{"formula": "rhombohedral Al1 Ga1 P2", "sg": "R3m", "case": "neutral Va_Ga center, 28-atom host supercell, chemical potentials taken from the elemental phases", "xc": "WC", "remark": "doubtful: it includes the strain energy of another functional's geometry", "formation enthalpy [eV]": 4.52}
{"formula": "InS", "sg": "R3m", "case": "neutral S vacancy (site 1 of 2), 28-atom cell, S-rich", "xc": "PET-OMat-S+D3(BJ) (machine-learned potential)", "formation enthalpy [eV]": 2.45}
{"formula": "cubic Cs4 F12 Pb1 Sn3", "sg": "Im-3m", "xc": "SevenNet-0 (machine-learned potential)", "atomic volume [Å³/atom]": 22.5}
{"formula": "orthorhombic As1 In1", "sg": "Cmc2_1", "xc": "PBE", "unit-cell edge length a [Å]": 4.358, "b-axis length [Å]": 7.541, "unit cell dimension c [Å]": 7.156, "ρ_calc [g/cm^3]": 5.359, "mean distance to the closest neighbouring atom [Å]": 2.670, "average distance from As to its 4 nearest neighbors [Å]": 2.673, "experiment": "As1 In1 (zincblende, F-43m): density 5.667 g/cm³"}
{"formula": "orthorhombic Ge1 O4 Sn1", "sg": "Pmn2_1", "case": "neutral Va_O center (next to 3 Ge), 24-atom host supercell, chemical potentials taken from the elemental phases", "xc": "PBEsol", "formation enthalpy [eV]": 4.54}
{"formula": "monoclinic Pb3 S1 Se1 Sn2 Te3", "sg": "C2", "xc": "PBEsol", "remark": "doubtful: the cell and its end members may not have kept one structure", "formation energy referenced to the Imm2 phases of Pb3Sn2Se2Te3 and Pb3Sn2S2Te3 [meV atom⁻¹]": 0.473}
{"formula": "trigonal Hg1 Se1 Te2 Zn2", "sg": "P3m1", "xc": "PBEsol", "unit-cell edge length a [Å]": 4.285, "unit cell dimension c [Å]": 10.60, "ρ_calc [g/cm^3]": 6.554, "mean distance to the closest neighbouring atom [Å]": 2.598, "shortest interatomic distance [Å]": 2.558}
{"formula": "α-cristobalite GeO2", "sg": "P41212", "case": "(001) surface, 7.3 Å film", "xc": "HSE06@PBE", "calculated band gap [eV]": 3.90, "experiment": "bulk GeO2 (rutile, P42/mnm): band gap 4.68 eV (10 K, optical absorption)"}
{"formula": "ScSbSe2Te", "sg": "R3m", "case": "sheet, 1 layer", "xc": "r2SCAN", "remark": "doubtful", "EA [eV]": 5.09}
{"formula": "Fe2Co3Ni3", "sg": "P4mm", "xc": "PBE", "density of states within about 0.4 eV of the Fermi energy [states/eV per atom]": 0.856, "spin polarization ratio near the Fermi energy [%]": -49.43, "largest on-site spin moment [μB]": 2.761}
{"formula": "rhombohedral Ge1 Sb2 Te4", "sg": "R3m", "case": "two-dimensional (2D) nanosheet, 2L", "xc": "optB88-vdW", "remark": "doubtful", "EA [eV]": 5.20}
{"formula": "Si2N2O", "sg": "Cmc21", "case": "(110) surface, 4.7 Å film", "xc": "PBEsol", "surface energy σ [J/m2]": 1.89}